Calculated properties

Ru2LaSiAs (I4mm, no. 107), +1% equibiaxial strain in (001)
functional: r2SCAN
lattice constant a: 4.264 Å
lattice constant c: 10.12 Å
density: 8.019 g/cm³
mean distance to the nearest neighbour: 2.578 Å
shortest distance from Si to its first shell of neighbours: 2.381 Å
longest distance from Si to its first shell of neighbours: 2.381 Å

antiperovskite Mg3NBi, at a pressure of 10 GPa
functional: r2SCAN
lattice constant a: 4.245 Å
density: 6.424 g/cm³
mean distance to the nearest neighbour: 2.298 Å
shortest distance from Bi to its first shell of neighbours: 3.002 Å
longest distance from Bi to its first shell of neighbours: 3.002 Å
change in volume: -9.438 %

Sc4SrBaS4Se4 (C222, no. 21), at a pressure of 4 GPa
functional: HSE06
lattice constant a: 6.692 Å
lattice constant b: 10.48 Å
lattice constant c: 10.41 Å
density: 3.861 g/cm³
mean distance to the nearest neighbour: 2.546 Å
mean distance from the Sc site to its 4 nearest neighbours: 2.501 Å

alpha-stannous sulfide (Pnma, no. 62), -3.6% equibiaxial strain in (010)
functional: r2SCAN
lattice constant a: 10.94 Å
lattice constant b: 4.041 Å
lattice constant c: 4.385 Å
density: 5.167 g/cm³
mean distance to the nearest neighbour: 2.622 Å
shortest distance from S to its first shell of neighbours: 2.622 Å
measured: SnS (Pnma): a = 11.201, b = 3.988, c = 4.332 Å (powder XRD, on the paper's own axes); unstrained SnS (herzenbergite, Pnma): density 5.22 g/cm³